formula  space group  case  experiment  functional  remark  result
LaScAl2O6  I-42m, No. 121  -  -  PBEsol  -  hole effective mass (harmonic mean over directions) 1.035 m_0
Ge3As4  I-43d, No. 220  -  -  PBEsol  -  ⟨dNN⟩ 2.478 Å; cell parameter a 8.521 Å; As-site bond length averaged over the 3 nearest neighbours 2.478 Å
LaNi2Ge2  I4/mmm, No. 139  -0.5% uniaxial deformation along [001]  -  PET-OMat-S (machine-learned potential)  without LO-TO splitting  highest Γ-point phonon frequency 233 1/cm
TaHf2  Fd-3m  -  -  PBE  -  volume per atom 21.1 Å³ per atom
Eu4IrTl  F-43m, No. 216  -  -  PBE+U  -  maximum local spin moment 6.820 μ_B
YScO3 (yttrium orthoscandate)  P63/mmc, No. 194  ε_biax = +1.5% in the (0001) plane  -  PET-OMat-S+D3(BJ) (machine-learned potential)  -  volume per atom 13.7 Å³ per atom
YSc2GaN4  I-4m2, No. 119  -  -  PBEsol  -  formation enthalpy -1.43 eV per atom
MgHgF4  Cmmm  -  -  PBE  -  density 5.790 g/cm^3; ⟨dNN⟩ 2.074 Å; cell parameter a 7.193 Å; b-axis length 7.271 Å; cell length c 3.300 Å; Hg-site bond length averaged over the 6 nearest neighbours 2.334 Å
Ga2B3N3P2  Cm, No. 8  -  -  PBE  -  cell parameter a 9.888 Å; b-axis length 3.116 Å; cell length c 7.596 Å; density 4.372 g/cm^3; ⟨dNN⟩ 1.730 Å; conventional unit-cell parameter β 116.5 °
Sb2Se3 (antimony(III) selenide)  Pnma, No. 62  +1.5% uniaxial deformation along [010]  -  PBE+D3  -  E_strain 1.215 meV per atom; uniaxial tensile stress (negative in compression) 0.910 GPa
ZrGe3O8  C222  +1% biaxial strain in the (001) plane  -  GLLB-SC  -  calculated min. direct gap 4.248 eV
MgLu2S4  Fd-3m  -  -  PW91  doubtful: it includes the strain energy of another functional's geometry  formation enthalpy -1.96 eV per atom
ordered Mg0.25Cd0.375Hg0.375Se  P222, No. 16  -  -  PBE  -  hole effective mass (harmonic mean over directions) 0.131 m_0
Cs2AuGaCl6  Fm-3m, No. 225  in the Rb2AuGaCl6 lattice  -  PBEsol  -  ⟨dNN⟩ 2.650 Å; Cs-site bond length averaged over the 12 nearest neighbours 3.555 Å
CdZn2O3  P3m1, No. 156  -  -  MACE-MPA-0 (machine-learned potential)  -  elastic constant C44 22.62 GPa; Poisson's ratio (Voigt–Reuss–Hill average) 0.378; longitudinal sound velocity vl (polycrystalline) 5.066 km s⁻¹; aggregate shear-wave velocity VS 2.246 km s⁻¹; Debye temperature from elastic constants 314.4 K
V2HfMoO8  Cmmm, No. 65  -  -  HSE06  -  net magnetic moment μ 0.33 μB/atom
Al4PAs3  P-43m  -  -  HSE06+D3(BJ)  -  calculated band gap 2.03 eV
CaBe2As2  P-3m1, No. 164  -  -  PET-OMAD-S+D3(BJ) (machine-learned potential)  -  min. optical phonon freq. at Γ (imag. as negative) 97.36 1/cm
Sr3Cr2O5F2  I4/mmm, No. 139  -  -  r2SCAN  -  maximum local spin moment 2.740 μ_B
alpha-cristobalite silicon dioxide  P41212, No. 92  +1% uniaxial deformation along [110]  unstrained SiO2 (amorphous, fused silica): band gap = 9.0 eV (298 K)  PBE+D3(BJ)  -  calculated band gap 5.51 eV
Tl3SbS3  R3m, No. 160  -  band gap = 1.78 eV (optical spectroscopy)  PBE  -  calculated band gap 1.21 eV
CsPbI3 (caesium lead iodide)  Pm-3m, No. 221  -  -  PBEsol+D3(BJ)  -  calculated band gap 1.00 eV
Na2Hg2CSe  P-6m2, No. 187  -  -  LDA  -  formation enthalpy 0.50 eV per atom
α-titanium  -  -  volume = 17.64 Å³/atom (diffraction)  LDA  -  volume per atom 16.1 Å³ per atom
SrHfB4C4  P4/m, No. 83  -  -  revPBE  -  average DOS within approximately ±0.2 eV of the Fermi level 0.089 states/eV per atom
ordered Si0.5Ge0.5  Pmma, No. 51  -  Si0.5Ge0.5 (diamond-type random alloy, Fd-3m): highest zone-centre phonon = 490 cm⁻¹ (film, 300 K, Raman scattering)  SevenNet-l3i5 (machine-learned potential)  without LO-TO splitting  highest Γ-point phonon frequency 456 1/cm
Ga3PSb2  P3m1, No. 156  -  -  PET-OMat-S (machine-learned potential)  -  volume per atom 26.9 Å³ per atom
Ni3Pt  Pm-3m, No. 221  in the Ni3Fe lattice  -  PBE  -  average DOS within approximately ±0.2 eV of the Fermi level 1.513 states/eV per atom; spin polarization P close to the Fermi level -55.09 %; maximum local spin moment 0.578 μ_B
TaVS5  I4mm, No. 107  external pressure of 2 GPa  -  PBEsol  -  volumetric change -3.561 %
ordered W0.5Mo0.5SSe  -  2D slab, biaxial in-plane strain ε = +1.5%  -  PBEsol  -  conduction band minimum below the vacuum level 4.11 eV
K4CdP2  R-3m  +1.6% uniaxial strain along [11-20], other dimensions held  -  PBEsol  -  E_strain 0.850 meV per atom; uniaxial tensile stress (negative in compression) 0.478 GPa
Ba4V7O16  I-43m, No. 217  -  -  PBE+U  -  net magnetic moment μ 0.41 μB/atom